DFT results

Calculations on ordered InSe0.25S0.75 (Cm) (+1% biaxial strain in the (100) plane, other dimensions held) with DFT (LDA) yield a strain energy E_s of 1.656 meV/atom and a mean in-plane stress (negative in compression) of 0.995 GPa.

Calculations on Ga2ZnCu3 (P4/mmm) (on the lattice of Ir3ZnGa2) with DFT (r2SCAN) yield an average nearest-neighbour interatomic distance of 2.600 angstrom and a mean bond length between the Cu site and its 8 nearest neighbours of 2.610 angstrom.

Calculations on SiC (Pnnm) (at 9 GPa) with DFT (LDA) yield a mean atomic volume of 10.2 Å3/atom. In experiments on SiC (R3m) at ambient pressure, the volume is 10.34 Å³/atom (diffraction).

With DFT (LDA), we obtain for GaAl2N3 (I-4m2) (+2.4% uniaxial strain along [100]) a calculated minimum direct band gap of 3.190 eV. Experimentally, GaAl2N3 (alloy, P63mc) has a band gap of 4.87 eV (film, optical transmittance and reflectance).

Calculations on HgLuOS (Cmme) with DFT (r2SCAN) yield a formation energy of -1.89 eV per atom.

Calculations on ordered In0.75Ga0.25As0.75Sb0.25 (Pmm2) with DFT (r2SCAN) yield a mean atomic volume of 28.5 Å3/atom.

With hybrid DFT (HSE06), we obtain for Ir3Pt3GeSi2 (P-62m) a calculated band gap E_g of 0.00 eV.

Calculations on RuW3N4 (P3m1) with PET-OMat-S (machine-learned potential) yield a lowest ω_opt(Γ) (< 0 if imaginary) of 42.99 1/cm.

Calculations on SrSe3 (P-421m) with DFT-PBEsol yield a mean atomic volume of 24.6 Å3/atom.

With r2SCAN+D3(BJ)-ATM, we obtain for ordered In0.6Al0.4N (R3m) (remark: doubtful: it includes the strain energy of another functional's geometry) a formation energy of -0.61 eV per atom.

Calculations on chalcopyrite CuGaTe2 (I-42d) (-1.5% uniaxial strain along [110]) with DFT-PBEsol yield a calculated minimum direct band gap of 0.324 eV. Experimentally, unstrained CuGaTe2 (chalcopyrite, I-42d) has a band gap of 1.23 eV.

Calculations on Ti3Fe2Zn (P4/mmm) (at 2.5 GPa) with hybrid DFT (HSE06) yield a lowest ω_opt(Γ) (< 0 if imaginary) of 122.3 1/cm.

Calculations on TlF (P4/nmm) with r2SCAN+rVV10+SOC yield a calculated minimum direct band gap of 3.136 eV.

Calculations on ScBa2O3Cl (P4/nmm) with DFT (r2SCAN) (remark: without LO-TO splitting) yield a top zone-centre optical mode of 623 1/cm.

Calculations on Ba2In2O5 (P4/mmm) with DFT-PBEsol yield a mean atomic volume of 16.2 Å3/atom. Measurements on Ba2In2O5 (Ima2) find a volume of 16.97 Å³/atom (diffraction).

Calculations on VTi3Zr2C6 (P4/mmm) with hybrid DFT (HSE06) yield a calculated band gap E_g of 0.00 eV.